First-principles data

When TiWO5 (space group Amm2) is calculated with PET-OMat-S (machine-learned potential), the minimum optical phonon frequency ω_min at the Γ point (imaginary modes negative) is -362.9 cm^-1.

When a 2D sheet of calcium hydride iodide (lattice parameters set to CaHBr values) is calculated with PBE+SOC, the E_vac − E_CBM is 2.65 eV.

We ran PBEsol+D3(BJ) on indium phosphide (space group P63mc) (lattice parameters set to InAs values) and found that its calculated lowest direct band-gap energy E_dir is 0.278 eV. When InP (P63mc) is measured, the band gap is 1.42 eV (nanostructure, 300 K, photoluminescence).

We ran DFT (PBE) on Ba2SbNbO6 (space group P4/mmm) and found that its average volume per atom is 15.5 Å^3/atom.

We ran PBE+D3(BJ) on ordered Sb2Se0.5Te2.5 (space group P1) ((010) in-plane biaxial strain of +1%) (remark: doubtful: it relaxed to a cell whose proportions differ from the given one's by over 8%) and found that its E_strain is 1.167 meV per atom and its mean biaxial stress (tension positive) is 0.599 GPa.

We ran LAK on MnFe2Pt3Ni6 (space group Pmm2) ((100) in-plane biaxial strain of +3.6%) and found that its net spin moment is 1.35 μ_B/atom.

We ran DFT (PBE) on RuCo5 (space group P-3m1) and found that its lattice constant a is 2.567 Å, its unit-cell parameter c is 24.18 Å, its ρ_calc is 9.526 g/cm³, its ⟨dNN⟩ is 2.484 Å, its minimum first-shell distance around Ru is 2.567 Å and its maximum distance from Ru to its first-shell neighbors is 2.637 Å.

We ran revTPSS on ZnS (space group P3m1) (-3.6% uniaxial strain along [0001]) and found that its electron effective mass is 0.18 m_e. When unstrained ZnS (phase not stated) is measured, the electron mass is 0.27 m_e (300 K, zincblende and wurtzite not distinguished).

We ran DFT (PBEsol) on Sr2ZrRuO6 (space group I4/m) and found that its average volume per atom is 12.8 Å^3/atom.

We ran MACE-MPA-0 (machine-learned potential) on Sc4Al3N7 (space group R-3m) (R-3m order with 43% unlike pairs) and found that its average volume per atom is 10.2 Å^3/atom.

We ran DFT (PBE) on InGaO3 (space group R-3) (uniaxial [1-100] strain of -0.8%) and found that its electron effective mass is 0.17 m_e.

We ran DFT (PBE) on sinoite (disilicon dinitride oxide) (uniaxial [100] strain of +1%) and found that its maximum distance from O to its first-shell neighbors is 1.644 Å and its mean transverse strain ε_trans is -0.232 %.

We ran DFT (PBEsol) on ordered Sc0.75Ga0.25N (space group R-3m) (under uniaxial strain of +2.25% in the [11-20] direction, other dimensions fixed) and found that its ⟨dNN⟩ is 2.196 Å, its minimum first-shell distance around Sc is 2.216 Å and its maximum distance from Sc to its first-shell neighbors is 2.253 Å.

We ran rVV10 on InSbSe3 (space group R3m) and found that its average volume per atom is 27.4 Å^3/atom.

When Fe2PtNi (space group Cmmm) is calculated with DFT (PBEsol), the electronic DOS in a window of about ±0.2 eV centered on the Fermi energy is 0.626 states/eV per atom, the average Fermi velocity is 4.246 10⁵ m/s, the spin polarization near EF is -39.26 % and the maximum atom-resolved spin moment is 2.664 Bohr magnetons.

We ran optB88-vdW on Al2AsN (space group Cm) ((010) in-plane biaxial strain of +1%) and found that its electronic DOS in a window of about ±0.2 eV centered on the Fermi energy is 0.049 states/eV per atom.

When TiCo2Ni (space group P4/mmm) ((100) in-plane biaxial strain of -0.8%) is calculated with MACE-MPA-0 (machine-learned potential), the E_strain is 1.618 meV per atom and the mean biaxial stress (tension positive) is -2.796 GPa.

We ran PBE+U on cubic lead titanate (space group Pm-3m) and found that its calculated band gap Eg is 2.02 eV.

When In2O3 (space group P-3m1) is calculated with DFT (PBEsol), the average volume per atom is 12.4 Å^3/atom. Measurements on In2O3 (R-3c) find a volume of 12.61 Å³/atom (diffraction).

We ran DFT (PBEsol) on Sr2ZrTiO6 (space group Amm2) (pressurized to 2 GPa) and found that its lattice constant a is 7.916 Å, its lattice parameter b is 5.704 Å, its unit-cell parameter c is 5.756 Å, its ρ_calc is 5.243 g/cm³ and its ⟨dNN⟩ is 2.060 Å.

We ran r2SCAN+rVV10 on Lu3InN4 (space group C2/c) and found that its electron effective mass is 0.32 m_e.

We ran DFT (PBEsol) on CSi5 (space group P-6m2) and found that its electronic DOS in a window of about ±0.4 eV centered on the Fermi energy is 0.151 states/eV per atom.

We ran optB88-vdW on Mn3Ni3AsP2 (space group P-62m) (remark: not the ground state; doubtful: it includes the strain energy of another functional's geometry) and found that its E_form is -0.37 eV atom⁻¹.

When HgS (space group P63mc) is calculated with Stillinger-Weber (force field), the average volume per atom is 25.1 Å^3/atom. Experimentally, HgS (F-43m) has a volume of 25.05 Å³/atom (diffraction).

We ran DFT (PBE) on MgZrO3 (space group Cm) (remark: doubtful) and found that its mh* (harmonic average over directions) is 4.004 m_e.

When PtPdFe2 (space group C2/m) is calculated with SevenNet-0 (machine-learned potential), the bulk modulus is 176 GPa.

We ran HSE06@PBE on Cs2RbCl3 (space group I4/mmm) and found that its calculated band gap Eg is 6.05 eV.

When Sr2MnGa3As4 (space group P2/m) is calculated with DFT (PBE), the maximum atom-resolved spin moment is 3.690 Bohr magnetons.

When CaPbHfTiO6 (space group Pm) (pressurized to 3 GPa) is calculated with r2SCAN meta-GGA (remark: doubtful: the cells may differ in a second way, such as a distortion that only some of them made, so their differences needn't come from the stated change), the lattice constant a is 3.985 Å, the lattice parameter b is 3.950 Å, the unit-cell parameter c is 8.091 Å, the ρ_calc is 7.428 g/cm³, the ⟨dNN⟩ is 2.026 Å and the minimum first-shell distance around O is 1.783 Å.

We ran PET-OMAD-S (machine-learned potential) on half-Heusler MgCuBi (space group F-43m) (+1.5% biaxial strain in the (110) plane) and found that its minimum optical phonon frequency ω_min at the Γ point (imaginary modes negative) is 129.1 cm^-1.

When RbLuSe2 (space group R-3m) (shear strain of +2.25% between the [11-20] and [1-100] directions) is calculated with mBJ, the calculated lowest direct band-gap energy E_dir is 3.927 eV.

We ran DFT (PBEsol) on Ba2ZrTiO6 (space group P4/mmm) ((001) in-plane biaxial strain of +1.5%) and found that its lattice constant a is 4.167 Å, its unit-cell parameter c is 8.073 Å, its ρ_calc is 6.038 g/cm³, its ⟨dNN⟩ is 2.187 Å, its minimum first-shell distance around Ti is 1.924 Å and its maximum distance from Ti to its first-shell neighbors is 2.084 Å.